DFT results

We ran DFT-PBEsol on TiTaCo2Al8 (space group #44) (+1% (001) biaxial strain) and found that its maximum distance from Ti to its first-shell neighbors is 3.064 Å and its ε_zz (z normal to the (001) plane) is -0.803 %.

When ZrTiS4 (space group #115) is calculated with DFT (LDA) (remark: doubtful: the gap is so narrow that the bands may be crossed or inverted), the calculated minimum direct energy gap is 0.212 eV.

We ran DFT-PBEsol on PbCdTe2 (space group #12) (-0.5% (001) biaxial strain) and found that its strain energy per atom is 0.408 meV/atom and its direction-averaged in-plane stress σ_ip (positive for tension) is -0.384 GPa.

We ran DFT-PBEsol on Cu2CdSnO4 (space group #12) (+2% (001) biaxial strain) and found that its maximum distance from O to its first-shell neighbors is 2.279 Å and its ε_zz (z normal to the (001) plane) is -2.202 %.

We ran DFT (LDA) on CaCdNi4O8 (space group #216) and found that its calculated band gap is 0.00 eV.

We ran MACE-MPA-0 (machine-learned potential) on CuGaBS4 (space group #82) (remark: without LO-TO splitting) and found that its highest optical phonon frequency at Γ is 544 cm-1.

We ran MACE-MPA-0 (machine-learned potential) on Al2CS (space group #160) and found that its bulk modulus is 100 GPa.

When Mg2HfTiO6 (space group #225) is calculated with DFT-PBE (remark: doubtful), the directionally averaged hole effective mass (harmonic mean) is 1.511 m_0.

When cubic double perovskite Sr2NiWO6 is calculated with DFT-PBEsol, the magnetic moment is 0.20 μB/atom.

We ran MACE-MPA-0 (machine-learned potential) on Fe4Co3Mn (space group #65) (remark: without LO-TO splitting) and found that its highest optical phonon frequency at Γ is 262 cm-1.

Measurements on unstrained BAs (zincblende, F-43m) find a band gap of 1.83 eV (single crystal, UV-Vis transmission). When cubic BAs (-0.8% (001) biaxial strain) is calculated with GW (G0W0 from PBE), the calculated band gap is 1.77 eV.

In the lab, VN (Fm-3m) shows a volume of 8.77 Å³/atom (diffraction). When WC-type VN (space group #187) is calculated with DFT-r2SCAN, the average volume per atom is 8.5 Å³/atom.

When Al3PAs2 (space group #156) (-1.2% (0001) biaxial strain) is calculated with PET-OMAD-S (machine-learned potential), the average volume per atom is 21.7 Å³/atom.

We ran DFT-PBEsol on CrF2 (space group #14) (+0.75% uniaxial deformation along [100]) and found that its magnetic moment is 1.33 μB/atom.

We ran DFT-PBEsol on RbLaSn2S6 (space group P4/mmm) and found that its average DOS within approximately ±0.2 eV of the Fermi level is 0.175 states/eV per atom.

Experimentally, PdCu3 (P4mm) at ambient pressure has a volume of 12.61 Å³/atom (diffraction). We ran DFT-PBEsol on one-dimensional long-period superstructure PdCu3 (space group #123) (at a pressure of 3 GPa) and found that its average volume per atom is 12.0 Å³/atom.